DFT results

compound	symmetry	system	functional	remark	result	measured
hexagonal Li3Sb	P63/mmc	-	GW (G0W0@PBE)	-	computed electronic band gap 1.11 eV	band gap 1.0 eV (hexagonal, n-type photocathode)
Mg<sub>2</sub>Cd<sub>3</sub>STe<sub>4</sub>	No. 8	-	HSE06@PBE	-	computed electronic band gap 1.82 eV	-
MoSn<sub>3</sub>S<sub>8</sub>	No. 166	under biaxial strain of +2.4% in the (0001) plane	r2SCAN	-	volume per atom 24.2 Å3/atom	-
LiBaLuTeO<sub>6</sub>	No. 216	-	r2SCAN	without LO-TO splitting	highest phonon wavenumber at q = 0 (without LO–TO splitting) 765 1/cm	-
L10 NiPd	-	-	LDA	-	magnetization M 0.49 μ_B/atom	-
CoCl2	C2/m	on the lattice of MnCl2	r²SCAN0	-	computed electronic band gap 5.60 eV	unstrained CoCl2 (R-3m): optical gap 3.35 eV (single crystal, charge-transfer absorption edge)
ordered PbS<sub>0.5</sub>Se<sub>0.5</sub>	No. 156	-	PET-OMAD-S (machine-learned potential)	-	volume per atom 33.3 Å3/atom	-
InAl<sub>3</sub>P<sub>2</sub>As<sub>2</sub>	No. 156	-	r²SCAN+D3(BJ)	-	ΔH<sub>f</sub> -0.56 eV atom⁻¹	-